Within PBEsol, perovskite ZnKF₃ (Pm-3m) (+2% uniaxial strain along [001]) is found to have a calculated density of 3.975 g/cm³, a mean nearest-neighbor separation of 2.196 Å, a minimum distance from F to its nearest neighbors of 2.018 Å, a maximum first-shell F–neighbour separation r_max of 2.070 Å and an average transverse strain of -0.522 %. When unstrained ZnKF3 (cubic perovskite, Pm-3m) is measured, the density is 4.024 g/cm³ (295 K, X-ray density).
Within PBEsol, ScGa₄InN₆ (Cm) is found to have a calculated density of 5.813 g/cm³, a mean nearest-neighbor separation of 1.971 Å, a cell length a of 12.04 Å, a lattice constant b of 3.285 Å, a cell length c of 7.787 Å and a ∠(a, c) of the conventional cell of 104.1 °.
ordered Ba₀.₅Sr₀.₅TiO₃ (Amm2) was studied in rev-vdW-DF2, where its calculated direct band gap equals 2.318 eV. Experimentally, Ba0.5Sr0.5TiO3 (alloy, Pm-3m) has a smallest direct gap of 3.96 eV (film, optical transmittance).
Within GW (G₀W₀@PBE), h-BN (P6₃/mmc) (-0.5% biaxial strain in the (0001) plane) is found to have a calculated band-gap energy of 4.9 eV. In the lab, unstrained BN (hexagonal, P63/mmc) shows a band gap of 6.4 eV (approximate).
W3MoSe6Te2 (P3m1) (+0.75% biaxial strain in the (0001) plane) was studied in LDA, where its V/N equals 21 Å^3/atom.
Within PBE, V₃ZrN₄ (Cmmm) (remark: not the ground state; doubtful) is found to have a calculated density of 6.428 g/cm³, a mean nearest-neighbor separation of 2.098 Å, a cell length a of 5.997 Å, a lattice constant b of 8.553 Å, a cell length c of 3.023 Å and an average nearest-neighbor distance at the 6-coordinate V site of 2.111 Å.
SnMgO2 (P4mm) was studied in PBE+D3(BJ), where its electron effective mass m* equals 0.50 m_e.
Pb₂CGe (Cm) (-2% biaxial strain in the (100) plane) was studied in PBEsol, where its average in-plane stress (tensile positive) equals -1.793 GPa.
Within PBEsol, LaYAl2O6 (I-42m) (-2.4% biaxial strain in the (001) plane) is found to have a V/N of 10 Å^3/atom.
HfWO₄ (Cmmm) was studied in PBEsol, where its formation energy from the elements equals -2.6 eV/atom.
HfZr3O8 (Amm2) was studied in PBE, where its calculated band-gap energy equals 4.2 eV.
Within MACE-MPA-0 (machine-learned potential), ordered Ta₀.₅Nb₀.₅Co₃ (P4/mmm) (+0.8% biaxial strain in the (001) plane) is found to have a strain energy Es of 1.559 meV atom⁻¹ and an average in-plane stress (tensile positive) of 2.519 GPa.
BiLiO₃ (R-3) was studied in SevenNet-0 (machine-learned potential), where its VRH shear modulus G equals 15.24 GPa, its Hill-averaged Young's modulus equals 42.20 GPa, its elastic stiffness coefficient c11 equals 142.4 GPa, its elastic stiffness coefficient c12 equals 63.49 GPa, its elastic stiffness coefficient c13 equals 19.89 GPa and its elastic stiffness coefficient c33 equals 89.03 GPa.
cubic Na₃PS₄ (+1.5% uniaxial strain along [111]) was studied in PBEsol, where its cell length a equals 6.921 Å, its calculated density equals 2.287 g/cm³, its mean nearest-neighbor separation equals 2.342 Å, its minimum distance from S to its nearest neighbors equals 2.061 Å, its maximum first-shell S–neighbour separation r_max equals 2.068 Å and its average transverse strain equals -0.682 %. As measured, unstrained Na3PS4 (cubic, I-43m) has a = 6.997 Å and a density of 2.2 g/cm³ (approximate value).
ordered Ba₀.₅Ca₀.₅MnBi₂ (P4mm) was studied in PBE (remark: not the ground state), where its net magnetic moment μ equals 1.0 μ_B/atom.
Within PBE, AlSrGeH (P3m1) is found to have a VRH shear modulus G of 38.06 GPa, a Hill-averaged Young's modulus of 90.06 GPa, an elastic stiffness coefficient c11 of 128.0 GPa, an elastic stiffness coefficient c12 of 32.70 GPa and an elastic stiffness coefficient c13 of 18.14 GPa.
Within PBE, ordered PbZr₀.₅Ti₀.₅O₃ (P4mm) is found to have a formation energy from the elements of -2.5 eV/atom.
Within LDA, ordered Ga₀.₅Al₀.₅Bi (P-4m2) (-2% uniaxial strain along [001]) is found to have a minimum optical phonon frequency ω_min at the Γ point (imaginary modes negative) of 34.05 cm⁻¹.
ordered Sn₀.₂₅Si₀.₇₅O₂ (C2) was studied in PBE, where its V/N equals 15 Å^3/atom.
B₆N₅As (R32) (at 4.5 GPa) was studied in rev-vdW-DF2, where its V/N equals 9 Å^3/atom.
Within SCAN, CdHgIn2Al2O8 (Pm) is found to have a calculated direct band gap of 0.820 eV.
Within PBEsol, TaWTe₄ (P-6m2) (+3% biaxial strain in the (0001) plane, other dimensions held) is found to have a mean density of states in a window of roughly ±0.2 eV centred on EF of 0.511 states/eV per atom.
Within GFN1-xTB (tight binding), Ga₃P₂As (P-4m2) (+0.75% uniaxial strain along [100]) is found to have a strain energy Es of 0.375 meV atom⁻¹ and a σ (uniaxial, tension positive) of 0.694 GPa.
Within HSE06, Sr2TiSnS6 (P-3m1) is found to have a calculated band-gap energy of 1.1 eV.